Computed values

* orthorhombic tin selenide (Pnma), freestanding sheet, 1L nanosheet: LDA calculated band gap 0.61 eV; vs experimental value: SnSe (alpha phase, Pnma): band gap = 1.4 eV (few layers, film, 6 layers, 4.2 K, scanning tunneling spectroscopy)
* NbRu2Al (Fm-3m), (110) surface, 8.7 Å thick film: PBE work function 4.48 eV
* GaAl2P2As (P3m1), (11-20) surface, 5.9 Å film: PBEsol calculated band gap 0.34 eV
* tantalum disulfide (TaS2) (R-3m), freestanding sheet, 1L nanosheet: PBE+D3(BJ) cleavage energy 0.54 J/m²
* V2Mn (P-3m1), (0001) surface, 10.4 Å thick film: LDA (remark: doubtful) work function 3.94 eV
* NbNO (I41md), (110) surface, 5.6 Å film: PBEsol (remark: doubtful: it includes the strain energy of another functional's geometry) surface energy 1.26 J/m²
* CdMgSSe (P3m1), (11-20) surface, 8.3 Å thick film: PBEsol ionization energy 6.28 eV
* MgZnO2 (Pmc21), (010) surface, 16.8 Å film: r2SCAN+rVV10 surface energy 1.58 J/m²
* Ca2SeSO6 (Pmn21): MACE-MPA-0 (machine-learned potential) volume 14.6 Å³ per atom
* delta-molybdenum mononitride (P63mc), H_i⁰, 32-atom simulation cell: r2SCAN density of states within about 0.4 eV of the Fermi level 0.373 states/eV per atom
* dhcp Al (P63/mmc), (0001) surface, 11.8 Å film: PBEsol density of states within about 0.2 eV of the Fermi level 0.484 states/eV per atom
* Sc3In2N5 (C2/m), (100) surface, 4.6 Å film: PBE (remark: doubtful: it includes the strain energy of another functional's geometry) surface energy 2.13 J/m²
* TaNb3C4 (P-6m2), V_Ta⁰, 32-atom simulation cell: PBE mean outward shift of the defect site's first shell of neighbours 0.058 Å, largest shift of a host atom 0.113 Å
* β-gold monoselenide (C2/m), (010) surface, 5.6 Å thick film: PBEsol density of states within about 0.2 eV of the Fermi level 0.425 states/eV per atom
* MgNiO2 (R-3m), (11-20) surface, 6.0 Å thick film: PBE magnetic moment 0.47 μB per atom
* alumina (Al2O3) (R-3), (11-20) surface, 9.6 Å thick film: PBE electron affinity 3.56 eV; vs experimental value: Al2O3 (phase not stated): electron affinity = 1.92 eV
* AgCu3O2 (R-3m), V_Ag⁰, 24-atom simulation cell: r2SCAN largest shift of a host atom 0.209 Å
* iron pyrite (FeS2), (001) surface, 7.9 Å thick film: PET-OMat-S (machine-learned potential) surface energy 1.00 J/m²
* Si2N2O (Cmc21), (010) surface, 11.0 Å film: HSE06@PBE calculated band gap 4.63 eV
* PdNiSn2 (Pmn21): PBEsol density of states within about 0.2 eV of the Fermi level 0.265 states/eV per atom
* PbSnSeTe (R3m), (11-20) surface, 8.7 Å thick film: PBE ionization energy 4.63 eV
* Zr3Te2S (R32): RPBE formation energy -0.99 eV per atom
* SnGeS4 (P2/m), freestanding sheet, 2-layer-thick film: PBE+D3(BJ) electron affinity 5.60 eV
* AgCu2Al3 (C2), (100) surface, 6.8 Å thick film: PBEsol surface energy 0.73 J/m²